{"compound": "zinc aluminate spinel", "space_group": "Fd-3m, cubic", "measured": "volume = 9.44 Å³/atom (diffraction)", "method": "r²SCANh", "mean atomic volume [Å³/atom]": 9.3}
{"compound": "Sn2HgMgP4", "space_group": "I-4, tetragonal", "system": "temperature: 300, mass of: Hg, mass: 112.4", "method": "Boltzmann equation in r²SCAN+rVV10, with Hg's mass set to 112.4", "orientation-averaged phonon thermal conductivity at 300 K from the Boltzmann transport equation using r²SCAN and a modified mass for one element [W m⁻¹ K⁻¹]": 5.82, "phonon thermal conductivity κ_ph in the highest-κ direction at 300 K, from the Boltzmann equation with r2SCAN and a modified mass for one element [W m⁻¹ K⁻¹]": 6.00, "minimum over directions of the lattice thermal conductivity κ_l at 300 K from r2SCAN Boltzmann transport with mass substitution on one element [W m⁻¹ K⁻¹]": 5.47, "κ_L,max/κ_L,min at 300 K (r²SCAN, BTE, mass of one element modified)": 1.10, "direction-averaged κ_L at 300 K without isotope scattering (r2SCAN phonon BTE, modified atomic mass for one element) [W m⁻¹ K⁻¹]": 5.93, "average phonon linewidth-to-frequency ratio at 300 K from the r2SCAN Boltzmann transport equation with the mass of one element modified [%]": 0.88}
{"compound": "Al4CuCa", "space_group": "Cmcm, orthorhombic", "method": "r²SCAN+rVV10, from the optical spectrum", "intraband plasma frequency [eV]": 4.83}
{"compound": "In2AgPSe2", "space_group": "I-4m2, tetragonal", "system": "carriers: holes", "method": "HSE06 with spin-orbit coupling where it matters, at 300 K", "HSE06 density-of-states hole mass m_dh [m_0]": 0.55}
{"compound": "X2-Y2SiO5", "space_group": "C2/c", "method": "r²SCAN", "r2SCAN Boltzmann-transport lattice thermal conductivity κ_l along the best-conducting direction at 300 K [W m⁻¹ K⁻¹]": 3.96}
{"compound": "Ti2VP3O12", "space_group": "R3c, rhombohedral", "method": "r²SCAN+U", "density ρ [g/cm³]": 3.23, "E_hull (compound itself excluded from the hull) [meV/atom]": 14}
{"compound": "AlAg2BSe4(103) surface", "space_group": "I-4, tetragonal", "method": "r²SCAN+rVV10", "surface energy [J/m²]": 0.56}
{"compound": "Y2PtGe", "space_group": "P21/m", "method": "r²SCAN, for the best-conducting or the mean polarisation", "remark": "above a zero of ε1 at 0.89 eV that is too damped to count", "ħω_p of the lowest plasmon (most conductive polarisation or polarisation average) [eV]": 14.39}
{"compound": "Zr2TiSi2", "space_group": "P4/mbm", "method": "r²SCAN", "mean atomic volume [Å³/atom]": 17.8}
{"compound": "orthorhombic cadmium stannate", "method": "r²SCAN", "density ρ [g/cm³]": 7.62, "E_hull (compound itself excluded from the hull) [meV/atom]": -16, "energy of cohesion [eV atom⁻¹]": 3.94}
{"compound": "OsYB2", "space_group": "Pnma, orthorhombic", "method": "r²SCAN, with independent particles", "k (film, λ = 365 nm)": 2.11, "film refractive index at 365 nm": 3.03}
{"compound": "Lu2O2S", "space_group": "P-3m1", "method": "r²SCAN", "ΔE_f [eV atom⁻¹]": -3.44}
{"compound": "CaCuO2", "space_group": "P4/mmm", "method": "r²SCAN+U with the gap of HSE06, with independent particles", "k (film, λ = 248 nm)": 0.67, "film refractive index at 248 nm": 1.97}
{"compound": "ordered CdTe0.125Se0.875", "space_group": "F-43m, cubic", "method": "r²SCAN with the gap of HSE06, with independent particles", "largest principal refractive index at 1550 nm": 2.56}
{"compound": "VBO4", "space_group": "I-4", "method": "r²SCAN+rVV10", "density ρ [g/cm³]": 2.62, "E_hull (compound itself excluded from the hull) [meV/atom]": 39, "energy of cohesion [eV atom⁻¹]": 6.27}
{"compound": "Ga2Ir2Ca", "space_group": "P4/nmm, tetragonal", "method": "r²SCAN", "bulk modulus K [GPa]": 133}
{"compound": "WAs14O24(001) surface", "space_group": "P1, triclinic", "method": "r²SCAN", "surface energy [J/m²]": 0.07}
{"compound": "Ag3Cu2(105) surface", "space_group": "P4/nmm, tetragonal", "method": "r²SCAN", "WF [eV]": 4.51}
{"compound": "CdZr2", "space_group": "I4/mmm, tetragonal", "method": "r²SCAN", "mean atomic volume [Å³/atom]": 22.2}
{"compound": "Zn3Ni2Ca", "space_group": "P6/mmm, hexagonal", "method": "r²SCAN, with independent particles", "k (film, λ = 248 nm)": 1.77, "film refractive index at 248 nm": 1.21}
{"compound": "Sr2SnS4", "space_group": "Ama2", "method": "r²SCAN", "r2SCAN phonon thermal conductivity in the a direction at 300 K from Boltzmann transport theory [W m⁻¹ K⁻¹]": 0.50, "lattice contribution to the thermal conductivity along b at 300 K (Boltzmann transport, r2SCAN meta-GGA) [W m⁻¹ K⁻¹]": 0.46, "r2SCAN BTE lattice thermal conductivity along c at 300 K [W m⁻¹ K⁻¹]": 0.59, "Λ at κ_cum/κ_L = 0.5 (r2SCAN phonon BTE, 300 K) [nm]": 3.0, "mean κ_lat at 300 K with no phonon–isotope scattering (r2SCAN phonon BTE) [W m⁻¹ K⁻¹]": 0.52, "four-phonon contribution to the total scattering rate of heat-carrying phonons at 300 K (BTE, r2SCAN) [%]": 19.2}
{"compound": "inverse spinel nickel ferrite", "space_group": "Imma, orthorhombic", "method": "r²SCAN+U with the gap of HSE06, with independent particles", "k (film, λ = 193 nm)": 1.33, "film refractive index at 193 nm": 1.94}
{"compound": "RhNi3Si4(012) surface", "space_group": "P2_1/m, monoclinic", "system": "without spin polarization", "method": "r²SCAN", "surface energy [J/m²]": 1.67}
{"compound": "Al3Mg9Sr", "space_group": "C2/m, monoclinic", "method": "r²SCAN, with independent particles", "k (film, λ = 365 nm)": 3.32, "film refractive index at 365 nm": 0.67}